DFT results

With HSE06+D3, we obtain for monoclinic C3F5AuClN (#11) a mean first-shell distance ⟨R⟩ for the F site of 1.334 angstrom. With rigid-ion Morse (force field), we obtain for Ba4Zr3O10 (I4/mmm) a c44 of 45.70 GPa, a Voigt-Reuss-Hill Poisson ratio ν_VRH of 0.278, a longitudinal sound velocity vl (polycrystalline) of 6.274 km s⁻¹, a transverse elastic wave velocity in the polycrystal of 3.477 km s⁻¹ and an elastic-constant Debye temperature TD of 460.4 K. Calculations on triclinic C6H6In2F2O4 (#2) (at 0.5 GPa) with r2SCAN+D3(BJ) yield a lattice parameter along the a axis of 5.203 angstrom, a b lattice parameter of 5.233 angstrom, a lattice parameter c of 7.934 angstrom, a ρ_calc of 3.265 g/cm³, an average nearest-neighbor distance ⟨dNN⟩ of 1.227 angstrom and a shortest center-to-vertex distance in the C coordination polyhedron of 1.084 angstrom. With PBEsol, we obtain for orthorhombic Bi2GeO5 (#36) (-2.4% uniaxial strain along [010]) a V/N of 14 Å3/atom. As measured, unstrained Bi2GeO5 (Cmc21) has a volume of 14.46 Å³/atom (diffraction). With r2SCAN, we obtain for tetragonal Mn2RuGa3 (#123) a V/N of 14 Å3/atom. Calculations on trigonal Cs2TeO3 (#150) with GW (G0W0@r2SCAN) yield a theoretical band-gap energy of 5.6 eV. With r2SCAN+SOC, we obtain for tetragonal Cs2SrF4 (#139) a theoretical lowest direct band-gap energy E_dir of 6.474 eV. With PBEsol, we obtain for Hf3NbCN3 (Amm2) (-1.5% biaxial strain in the (001) plane, other dimensions held) an electronic density of states near the Fermi level (within about 0.2 eV) of 0.287 states/eV per atom, an E_strain of 12.53 meV atom⁻¹ and a mean in-plane stress σ∥ (positive = tensile) of -12.20 GPa. With PET-MAD-S 1.6 (machine-learned potential), we obtain for orthorhombic Sc2BiSe (#59) (remark: without LO-TO splitting) a highest-frequency Γ mode without LO–TO splitting of 240 cm^-1. Calculations on orthorhombic ordered TiBr2.5Cl0.5 (#38) (on the lattice of Zr2Br5Cl) with rVV10 (remark: doubtful: two programs disagree under rVV10) yield an electronic density of states near the Fermi level (within about 0.2 eV) of 1.146 states/eV per atom, a spin polarization around the Fermi energy of 63.48 % and a maximum local spin moment of 0.180 μB. With MACE-MPA-0 (machine-learned potential), we obtain for HfAu5Zn4 (P4/mmm) (+1% biaxial strain in the (001) plane) an E_strain of 0.728 meV atom⁻¹ and a mean in-plane stress σ∥ (positive = tensile) of 0.701 GPa. Calculations on tetragonal BaMg2Au2 (#139) (+1.5% uniaxial strain along [001]) with r2SCAN yield an electronic density of states near the Fermi level (within about 0.2 eV) of 0.432 states/eV per atom, an E_strain of 0.637 meV atom⁻¹ and a uniaxial stress (tension positive) of 0.633 GPa.